PBEsol run on manganese selenide (space group #36) finished: volume = 23.1 Å³/atom; vs measured: MnSe (P63mc): volume = 24.70 Å³/atom (diffraction)
HSE06 run on double perovskite Ba2ScNbO6 (space group #225) finished: computed band gap = 4.23 eV
PBEsol run on ordered Ga0.5Al0.5N (space group #10) finished: lattice constant a = 5.069 Å, lattice constant b = 2.925 Å, lattice constant c = 7.167 Å, density = 5.846 g/cm³, mean distance to the nearest neighbour = 2.054 Å, β of the conventional cell = 90.01 °
PBE run on LiPF6 (space group R-3), +3% biaxial strain in the (0001) plane, other dimensions held finished: energy relative to the unstrained cell = 1.458 meV/atom, mean in-plane stress, positive in tension = 0.913 GPa
GLLB-SC run on In2 N4 Sc1 Y1 (space group #8), under +4.5% shear between [001] and [010] (remark: doubtful) finished: hole mass (harmonic mean over directions) = 0.651 m_e
PBEsol run on Ni1 W3 (space group #221) finished: bulk modulus = 296 GPa
r2SCAN run on As2 Co1 Mn1 Na2 (space group #115) finished: density of states within about 0.2 eV of the Fermi level = 0.567 states/eV per atom, spin polarisation near the Fermi level = -1.09 %, largest spin moment on one atom = 3.331 μB
PBE run on Co6 Ni1 Rh1 (space group #6) finished: computed band gap = 0.00 eV
PBEsol run on As1 Na1 Se1 Te1 (space group #160), lattice fixed to that of NaSbSeTe finished: computed band gap = 0.49 eV
LAK run on Ag6STeI2 (space group C2), -2.25% uniaxial strain along [001] finished: computed band gap = 1.08 eV
MACE-MPA-0 (machine-learned potential) run on CsInClBr (space group P4mm) finished: energy of formation = -1.36 eV/atom
PET-MAD-S 1.6 (machine-learned potential) run on TaZr2Si3C6 (space group P3m1) finished: shear modulus (Hill average) = 72.01 GPa, Young's modulus (Hill average) = 190.9 GPa, elastic constant C11 = 333.9 GPa, elastic constant C12 = 96.25 GPa, elastic constant C13 = 93.80 GPa, elastic constant C33 = 410.5 GPa
PBEsol run on B1 zirconium carbide, +1.6% isotropic strain within the (110) plane finished: volume = 13.0 Å³/atom; vs measured: unstrained ZrC (Fm-3m): volume = 12.98 Å³/atom (298 K, diffraction)
r2SCAN run on N2 Pb1 Zn2 (space group #10) finished: volume = 14.9 Å³/atom
PBEsol run on ordered In0.2Al0.8N (space group #166), -1.5% isotropic strain within the (0001) plane finished: strain normal to the (0001) plane = 0.397 %
r2SCAN run on Ag1 Cu3 Ni2 Sn2 (space group #25), +1.5% uniaxial deformation along [100] finished: density of states within about 0.2 eV of the Fermi level = 0.419 states/eV per atom, energy relative to the unstrained cell = 0.875 meV/atom, uniaxial stress, positive in tension = 1.164 GPa